Calculated properties

Co (space group Fm-3m) by GGA-PBE → density of states within about 0.4 eV of the Fermi level 1.142 states/eV per atom, spin polarisation near the Fermi level -69.08 %, largest spin moment on one atom 1.630 μB, Drude plasma energy (mean over directions) 7.405 eV, resistivity times mean free path, ρλ (mean over directions) 4.573 10⁻¹⁶ Ω m²; vs measured: Co (P63/mmc): plasma energy 3.97 eV (Drude fit by eye to infrared optical constants), product of resistivity and mean free path 12.2 10⁻¹⁶ Ω m² (film, by Fuchs' model, Fuchs-Sondheimer fit of resistivity against thickness); Co (cubic close-packed (fcc), nanocrystalline, Fm-3m): ordered moment 1.8 μB (film, 21.6 nm, for Co, 300 K, SQUID magnetometry)
Al2PAs (space group Pmn21) by GGA-PBEsol → volume 21.7 Å³/atom
CoCu2 intermetallic (space group I4/mmm), (1 1 0) slab, 6.9 Å film by MEAM (force field) → surface energy 1.57 J/m2
Pt3AuAg intermetallic (space group P-1) by GGA-PBE → density of states within about 0.4 eV of the Fermi level 0.860 states/eV per atom
Ga8Se5S3 (space group P3m1), Si_Ga (site 5 of 8), 12.5% Si by HSE (remark: doubtful) → computed widest gap near the Fermi level 0.813 eV, net spin moment of the cell 0.440 μB, largest spin moment on one atom 0.072 μB
InAlNSb(11-20) (space group R3m), 3.9 Å film by GGA-PBE → mean distance to the nearest neighbour 2.087 Å, distance between the film's outermost nuclei 3.217 Å, shortest distance between two atoms 1.804 Å
magnesium cadmium zinc oxide (Mg3CdZn2O6) (space group P3m1), v_Zn[0] (site 2 of 2), 36-atom cell, from the pure elements by GGA-PBEsol (remark: doubtful: it includes the strain energy of another functional's geometry) → formation energy 5.27 eV
Pt2Ni intermetallic, film, in (0001) orientation,, about 13 Å thick ({111} on the underlying cubic axes), with Pd for the outermost Pt by DFT-LDA (remark: doubtful) → net magnetic moment 0.48 μB/atom
sodium zinc bromide (Na2ZnBr4) (space group Pnma), v_Na[0] (site 2 of 2), 28-atom cell, from the pure elements by GGA-PBEsol → formation energy 4.37 eV
NaSnN (space group P63mc), (11-20) surface, 10.0 Å film by HSE → ionization energy 3.88 eV
GaAl4As4Sb (space group Cm) by TPSS → computed widest gap near the Fermi level 0.315 eV, computed gap between filled and empty levels 0.315 eV
R8 Si (space group R-3) by PET-OMAD-S (machine-learned potential) → volume 17.6 Å³/atom; vs measured: Si (Fd-3m): volume 20.02 Å³/atom (300 K, diffraction)
SiSn (space group R3m), Ga_Si (next to 3 Si and 1 Sn), 25% Ga by GGA-PBEsol → density of states within about 0.4 eV of the Fermi level 0.245 states/eV per atom
SnSiGe2 (space group P3m1), Al_Sn, 1 in 9 by DFT-LDA (remark: doubtful: it includes the strain energy of another functional's geometry) → substitution energy 0.03 eV
GaPb2Sn2 intermetallic (space group P2/c) by PET-OMat-S (machine-learned potential) → volume 28.6 Å³/atom
MoReS2Te2 (space group Imm2) by AM05 → density of states within about 0.4 eV of the Fermi level 0.396 states/eV per atom
titanium niobium silicide (TiNbSi4) (space group Amm2), (0 1 0) slab, 5.3 Å film by GGA-PBE → surface energy 1.93 J/m2
calcium aluminum silicide (CaAl2Si2), film, in (11-20) orientation,, about 8 Å thick by GGA-PBE → ionization energy 3.88 eV
Sc2BiSbSe4Te2 (space group Cm) by LAK (remark: doubtful: it includes the strain energy of another functional's geometry) → formation energy -0.93 eV/atom
indium aluminum arsenide (In2AlAs3) (space group I-4m2), Al_i[0], 30-atom cell, from the pure elements by r²SCAN → formation energy 3.44 eV
CsNiCl3 (space group P63/mmc), Cu substituting for Ni, 12.5% Cu by GGA-PBEsol → computed gap between filled and empty levels 0.026 eV
Al2MnCu intermetallic (space group P4/mmm), (1 1 0) slab, 7.9 Å film by GGA-PBEsol → surface energy 1.74 J/m2
PdNiGeSi (space group Pm), v_Ni[0] (site 2 of 2), 32-atom cell by r²SCAN → density of states within about 0.4 eV of the Fermi level 0.270 states/eV per atom
copper gallium tungsten oxide (CuGaW2O8) (space group P2), N_O (site 3 of 4), 3.12% N by PBE0 → computed gap between filled and empty levels 1.378 eV, net spin moment of the cell 1 μB, largest spin moment on one atom 0.740 μB